{"formula": "BaPuO3", "sg": "Pm-3m", "xc": "r2SCAN meta-GGA", "V/N [Å³ per atom]": 17.0, "measured": "BaPuO3 (Pnma): volume 16.84 Å³/atom (diffraction)"}
{"formula": "La3BiO6", "sg": "Ia-3, cubic", "xc": "r2SCAN meta-GGA", "V/N [Å³ per atom]": 18.1}
{"formula": "Ni2As", "sg": "Cmc2_1, orthorhombic", "xc": "r2SCAN meta-GGA", "V/N [Å³ per atom]": 12.2}
{"formula": "LiCu2Sn", "sg": "P63/mmc", "xc": "r2SCAN meta-GGA", "V/N [Å³ per atom]": 15.0}
{"formula": "Ruddlesden-Popper Ba2ZrO4", "sg": "I4/mmm", "xc": "r2SCAN meta-GGA", "V/N [Å³ per atom]": 16.9, "measured": "volume 17.16 Å³/atom (diffraction)"}
{"formula": "Nb4Sn3", "sg": "I4/mmm, tetragonal", "xc": "r2SCAN meta-GGA", "V/N [Å³ per atom]": 19.6}
{"formula": "Hf3C2S", "sg": "P6_3/mmc, hexagonal", "xc": "r2SCAN meta-GGA", "V/N [Å³ per atom]": 14.1}
{"formula": "Th3Ge2", "sg": "P4/mbm, tetragonal", "xc": "r2SCAN meta-GGA", "V/N [Å³ per atom]": 26.6, "measured": "volume 26.51 Å³/atom (diffraction)"}
{"formula": "Zn3Al2", "sg": "R-3m", "xc": "r2SCAN meta-GGA", "V/N [Å³ per atom]": 15.1}
{"formula": "rock-salt PaC", "xc": "r2SCAN meta-GGA", "V/N [Å³ per atom]": 16.4}
{"formula": "Mn5Ni8Sn3", "sg": "Pm-3m, cubic", "xc": "r2SCAN meta-GGA", "V/N [Å³ per atom]": 13.4}
{"formula": "Mg3Co2Ga7", "sg": "C2/c, monoclinic", "xc": "revTPSS", "V/N [Å³ per atom]": 16.1}
{"formula": "YAlTe3", "sg": "Pnma, orthorhombic", "xc": "r2SCAN meta-GGA", "V/N [Å³ per atom]": 33.6}
{"formula": "Sc2Ge", "sg": "Cmcm, orthorhombic", "case": "without spin polarization", "xc": "r2SCAN meta-GGA", "V/N [Å³ per atom]": 21.0}
{"formula": "YNiSi", "sg": "Pnma, orthorhombic", "xc": "r2SCAN meta-GGA", "V/N [Å³ per atom]": 17.0}
{"formula": "SrSc4Pt5", "sg": "P4/mmm, tetragonal", "xc": "r2SCAN+rVV10", "V/N [Å³ per atom]": 18.7}